DFT results

DFT-r2SCAN gives a (111) slab of Cr1 La1 Si2 in Cmcm a surface energy of 1.26 J/m2. DFT-HSE06 predicts that ZnIn2S4 (zinc thioindate) in I-4 has a calculated least direct gap of 2.66 eV. Experiment gives ZnIn2S4 (hexagonal, P63mc) a band gap of 2.4 eV (powder, UV-vis diffuse reflectance). r2SCAN+rVV10 predicts that Rb2SrF4 in Pbam has a density of 3.86 g/cm³, an energy above competing phases of 42 meV/atom and a cohesive energy of 4.48 eV/atom. r2SCAN+rVV10 gives Hf1 S8 Si3 in P21 a volume of 23.2 Å³/atom. evGW0 from r2SCAN gives Al3 In1 P4 in P63mc a least direct gap by evGW0 of 2.68 eV. DFT-r2SCAN gives Cr2 Ge3 O18 Sr6 W1 in P-3m1 a volume of 11.5 Å³/atom. the study of doping limits (r2SCAN, against HSE06's band edges) gives Be1 K1 P1 in P63/mmc a p-type doping limit above the valence-band top of -0.16 eV and a n-type doping limit below the conduction-band bottom of -0.32 eV. RPA, on RPBE's structures predicts that a (001) slab of C11b niobium disilicide (sites: 1) has an adsorption energy of H in the RPA of -0.44 eV. DFT-r2SCAN predicts that Be3 C1 Cr3 in Fd-3m has a volume of 9.5 Å³/atom. DFT-r2SCAN gives Ho2Ge2O7 in Fd-3m a formation energy of -2.89 eV/atom. DFT-r2SCAN gives Ni1 Pt6 Zn2 in C2/m a shear modulus of 70 GPa and a Young's modulus of 190 GPa. r2SCAN+rVV10 predicts that I1 Mo1 Nb1 Te3 in C2/m has a magnetic moment of 0.00 μB/atom. r2SCAN, against HSE06's band edges predicts that arsenic replacing selenium in antifluorite dipotassium selenide has a defect's donor level, below the conduction-band bottom of 2.36 eV, a defect's acceptor level, above the valence-band top of 2.20 eV and a defect's deepest level, from the nearer band edge of 0.80 eV. r2SCAN+rVV10 gives O4 Sn2 Ti1 in P42/mbc an electron self-trapping energy of 0.29 eV and a depth of the self-trapped electron's level of 0.92 eV. r2SCAN+rVV10 gives Be1 Fe1 Rb2 Te4 Zn1 in C2/c a density of 4.92 g/cm³, an energy above competing phases of 23 meV/atom and a cohesive energy of 3.15 eV/atom. DFT-r2SCAN predicts that Na1 S8 Ta1 W3 in P63/mmc has a calculated least direct gap of 1.71 eV.